Simulation summary

Calculations on GeSiC2 in P63mc, hexagonal with PBEsol yield a density of 4.624 g/cm³, a mean distance to the nearest neighbour of 1.908 Å, a lattice constant a of 3.162 Å, a lattice constant c of 10.35 Å and a mean distance from the Ge site to its 4 nearest neighbours of 1.966 Å. Calculations on Zn3Mn in Pm-3m with PBEsol (remark: not the ground state) yield a density of 8.046 g/cm³, a mean distance to the nearest neighbour of 2.636 Å, a lattice constant a of 3.728 Å and a mean distance from the Zn site to its 12 nearest neighbours of 2.636 Å. In experiments on Zn3Mn (Pm-3m), a = 3.86 Å (diffraction). With PBEsol, we obtain for HfTi2ZrO8 in Pmm2, orthorhombic a density of 5.391 g/cm³, a mean distance to the nearest neighbour of 1.980 Å, a lattice constant a of 3.875 Å, a lattice constant b of 3.889 Å, a lattice constant c of 10.08 Å and a mean distance from the Zr site to its 6 nearest neighbours of 2.077 Å. Calculations on Sc8Se3Te in P3m1, trigonal with r²SCAN+D3(BJ) yield a density of 4.333 g/cm³, a mean distance to the nearest neighbour of 2.817 Å, a lattice constant a of 3.651 Å, a lattice constant c of 24.04 Å and a mean distance from the Sc site to its 6 nearest neighbours of 3.006 Å. With r2SCAN, we obtain for Na2PbClF6 in Fm-3m, cubic a density of 3.191 g/cm³, a mean distance to the nearest neighbour of 2.387 Å, a lattice constant a of 9.428 Å and a mean distance from the Na site to its 12 nearest neighbours of 3.345 Å. Calculations on SrMg4Al in P-6m2, hexagonal with LDA yield a density of 2.374 g/cm³, a mean distance to the nearest neighbour of 3.001 Å, a lattice constant a of 5.775 Å, a lattice constant c of 10.26 Å and a mean distance from the Al site to its first shell of neighbours of 2.975 Å. Calculations on potassium tantalate in Pm-3m, cubic with PBEsol yield a density of 7.006 g/cm³, a mean distance to the nearest neighbour of 2.160 Å, a lattice constant a of 3.990 Å and a mean distance from the K site to its 6 nearest neighbours of 2.821 Å. In the lab, it shows a density of 7.022 g/cm³ (cubic perovskite, calculated from crystal structure) and a = 3.98 Å (cubic). With PBE, we obtain for BaZrS3 in P63/mmc a density of 4.164 g/cm³, a mean distance to the nearest neighbour of 2.742 Å, a lattice constant a of 6.915 Å, a lattice constant c of 6.253 Å and a mean distance from the S site to its 2 nearest neighbours of 2.563 Å. With PBEsol, we obtain for niobium a density of 8.836 g/cm³, a mean distance to the nearest neighbour of 2.831 Å, a lattice constant a of 3.269 Å and a mean distance from the Nb site to its 8 nearest neighbours of 2.831 Å. In experiments on Nb (Im-3m), the density is 8.6 g/cm³ (fibre) and a = 3.3 Å (body-centred cubic, 300 K, X-ray diffraction). Calculations on LaBiAl2O6 in P4/nbm, tetragonal with r2SCAN yield a density of 7.660 g/cm³, a mean distance to the nearest neighbour of 2.017 Å, a lattice constant a of 5.330 Å and a lattice constant c of 7.599 Å. With PBEsol, we obtain for Ti4Al2CP in P-3m1, trigonal a density of 4.011 g/cm³, a mean distance to the nearest neighbour of 2.384 Å, a lattice constant a of 3.138 Å, a lattice constant c of 14.00 Å and a mean distance from the P site to its 6 nearest neighbours of 2.340 Å. With r2SCAN, we obtain for GaAlTe3 in C2/m, monoclinic a density of 5.465 g/cm³, a mean distance to the nearest neighbour of 2.663 Å, a lattice constant a of 17.76 Å, a lattice constant b of 4.164 Å, a lattice constant c of 8.084 Å and a β of the conventional cell of 102.9 °. Calculations on cubic barium stannate in Pm-3m, cubic with r2SCAN yield a density of 7.139 g/cm³, a mean distance to the nearest neighbour of 2.239 Å, a lattice constant a of 4.135 Å and a mean distance from the Ba site to its 12 nearest neighbours of 2.924 Å. Experimentally, BaSnO3 (Pm-3m) has a density of 7.23 g/cm³ (calculated from lattice parameter) and a = 4.119 Å (cubic perovskite). With PBE, we obtain for KScNb2O6 in Amm2 a density of 4.604 g/cm³, a mean distance to the nearest neighbour of 2.086 Å, a lattice constant a of 8.001 Å, a lattice constant b of 5.574 Å, a lattice constant c of 5.918 Å and a mean distance from the Nb site to its 6 nearest neighbours of 2.028 Å. Calculations on Cu2MnPtS4 in I-42m with PBEsol yield a density of 6.083 g/cm³, a mean distance to the nearest neighbour of 2.192 Å, a lattice constant a of 5.238 Å, a lattice constant c of 10.06 Å and a mean distance from the Pt site to its 4 nearest neighbours of 2.322 Å. With r2SCAN, we obtain for AgThCuS3 in Cmcm, orthorhombic a density of 6.500 g/cm³, a mean distance to the nearest neighbour of 2.494 Å, a lattice constant a of 4.009 Å, a lattice constant b of 11.96 Å, a lattice constant c of 10.64 Å and a mean distance from the Ag site to its 6 nearest neighbours of 2.924 Å. Calculations on Ruddlesden–Popper Ba3Zr2O7 with PBE yield a density of 5.956 g/cm³, a mean distance to the nearest neighbour of 2.278 Å, a lattice constant a of 4.231 Å, a lattice constant c of 22.00 Å and a mean distance from the Ba site to its first shell of neighbours of 2.947 Å. With PBE, we obtain for BaMgTi2O6 in Pmm2, orthorhombic a density of 4.117 g/cm³, a mean distance to the nearest neighbour of 1.965 Å, a lattice constant a of 3.864 Å, a lattice constant b of 7.684 Å, a lattice constant c of 4.800 Å and a mean distance from the Mg site to its 4 nearest neighbours of 2.003 Å. With PBEsol, we obtain for HfSi3O8 in Cmmm, orthorhombic a density of 5.952 g/cm³, a mean distance to the nearest neighbour of 1.820 Å, a lattice constant a of 6.057 Å, a lattice constant b of 6.295 Å, a lattice constant c of 5.717 Å and a mean distance from the Hf site to its 6 nearest neighbours of 2.030 Å. Calculations on Sr2TiSnO6 in Fm-3m, cubic (+0.5% biaxial strain in the (110) plane) with PBE yield a density of 5.549 g/cm³, a mean distance to the nearest neighbour of 2.152 Å, a shortest distance from O to its first shell of neighbours of 1.968 Å, a longest distance from O to its first shell of neighbours of 2.066 Å and a strain normal to the (110) plane of -0.337 %. Calculations on ZrPt3S6Se2 in P3m1, trigonal with PBE+D3(BJ) yield a density of 7.402 g/cm³, a mean distance to the nearest neighbour of 2.460 Å, a lattice constant a of 3.630 Å, a lattice constant c of 20.18 Å and a mean distance from the Zr site to its 6 nearest neighbours of 2.560 Å. With r2SCAN, we obtain for PbSi2 in P3m1, trigonal a density of 5.566 g/cm³, a mean distance to the nearest neighbour of 2.506 Å, a lattice constant a of 4.192 Å, a lattice constant c of 10.33 Å and a mean distance from the Pb site to its 4 nearest neighbours of 2.628 Å. With PBE, we obtain for wurtzite GaP in P63mc a density of 4.004 g/cm³, a mean distance to the nearest neighbour of 2.382 Å, a lattice constant a of 3.883 Å, a lattice constant c of 6.396 Å and a mean distance from the Ga site to its 4 nearest neighbours of 2.385 Å. As measured, GaP (P63mc) has a = 3.842, c = 6.335 Å (nanostructure, synchrotron X-ray diffraction). As measured, GaP (zincblende, F-43m) has a density of 4.13 g/cm³ (300 K). With PBE, we obtain for LiCuF2 in P4/mmm, tetragonal a density of 4.060 g/cm³, a mean distance to the nearest neighbour of 2.056 Å, a lattice constant a of 3.285 Å, a lattice constant c of 4.111 Å and a mean distance from the F site to its 6 nearest neighbours of 2.234 Å. With PBE, we obtain for AlGaMgO4 in R3m, rhombohedral a density of 4.128 g/cm³, a mean distance to the nearest neighbour of 1.946 Å, a lattice constant a of 3.174 Å, a lattice constant c of 25.60 Å and a mean distance from the Al site to its 6 nearest neighbours of 2.049 Å. Calculations on In2GaAlP4 in Pmm2, orthorhombic with PBE yield a density of 3.980 g/cm³, a mean distance to the nearest neighbour of 2.444 Å, a lattice constant a of 4.044 Å, a lattice constant b of 8.088 Å, a lattice constant c of 5.744 Å and a mean distance from the P site to its 4 nearest neighbours of 2.482 Å. Calculations on hexagonal WO3 in P6/mmm with PBE yield a density of 6.317 g/cm³, a mean distance to the nearest neighbour of 1.912 Å, a lattice constant a of 7.433 Å, a lattice constant c of 3.821 Å and a shortest distance from W to another atom of 1.911 Å. In the lab, it shows a = 7.298, c = 3.899 Å (diffraction). In the lab, WO3 (P21/c) shows a density of 7.16 g/cm³ (crystalline, approximate). With r2SCAN, we obtain for NaNb2O5 in Cmmm, orthorhombic a density of 4.907 g/cm³, a mean distance to the nearest neighbour of 2.076 Å, a lattice constant a of 4.067 Å, a lattice constant b of 12.31 Å, a lattice constant c of 3.902 Å and a mean distance from the Nb site to its 5 nearest neighbours of 1.984 Å. Calculations on CoNiGe2 in Pmn21 with PBE yield a density of 8.097 g/cm³, a mean distance to the nearest neighbour of 2.343 Å, a lattice constant a of 3.406 Å, a lattice constant b of 5.318 Å, a lattice constant c of 5.954 Å and a mean distance from the Ge site to its 8 nearest neighbours of 2.524 Å. With LDA, we obtain for RbBr in Pm-3m (+2% biaxial strain in the (001) plane) a density of 4.268 g/cm³, a mean distance to the nearest neighbour of 3.471 Å, a shortest distance from Rb to its first shell of neighbours of 3.471 Å, a longest distance from Rb to its first shell of neighbours of 3.471 Å and a strain normal to the (001) plane of -0.955 %. In experiments on unstrained RbBr (cubic, Fm-3m), the density is 3.35 g/cm³ (298 K). Calculations on GaPO4 in Pnma with r2SCAN yield a density of 4.321 g/cm³, a mean distance to the nearest neighbour of 1.587 Å, a lattice constant a of 8.542 Å, a lattice constant b of 6.356 Å, a lattice constant c of 4.663 Å and a mean distance from the Ga site to its 6 nearest neighbours of 2.005 Å. Measurements on GaPO4 (trigonal, P3121) find a density of 3.567 g/cm³. Calculations on rhodium with PBEsol yield a density of 12.54 g/cm³, a mean distance to the nearest neighbour of 2.681 Å, a lattice constant a of 3.792 Å and a mean distance from the Rh site to its 12 nearest neighbours of 2.681 Å. Experiment gives it a density of 12.4 g/cm³ (fcc, 293 K) and a = 3.803 Å (fcc, 293 K).